First-principles data

Task: estimate the MACE-MPA-0 (machine-learned potential) result for rhombohedral ZnCu<sub>3</sub>MnHf [R3m, no. 160] (remark: not the ground state).
Answer: formation energy -0.1 eV per atom

Task: estimate the DFT (r2SCAN) result for orthorhombic Ca<sub>4</sub>TeSeF<sub>4</sub> [Cmmm, no. 65].
Answer: static dielectric constant ε<sub>0</sub> 16

Q: What does DFT (r2SCAN) give for rhombohedral Sn<sub>3</sub>PO<sub>4</sub>F<sub>3</sub> [R3, no. 146]?
A: The minimum optical phonon frequency ω<sub>min</sub> at the Γ point (imaginary modes negative) is 61.21 1/cm, the average high-frequency dielectric constant is 3.372, the static refractive index n(0) averaged over directions is 1.836 and the double refraction (n<sub>e</sub> − n<sub>o</sub>) is -0.005.
In experiments on it, the size of the birefringence is 0.027 (at 546 nm, polarizing microscope with Berek compensator).

Task: estimate the hybrid DFT (HSE06) result for tetragonal BiCu<sub>2</sub>Ag<sub>2</sub>Sb [P-4m2, no. 115].
Answer: mean density of states in a window of roughly ±0.4 eV centred on E<sub>F</sub> 0.323 states/eV per atom, largest normal-mode wavenumber at the simulation cell's Brillouin-zone center 176.8 1/cm and mixing energy relative to AgCuSb and AgCuBi in the F-43m structure -0.566 meV/atom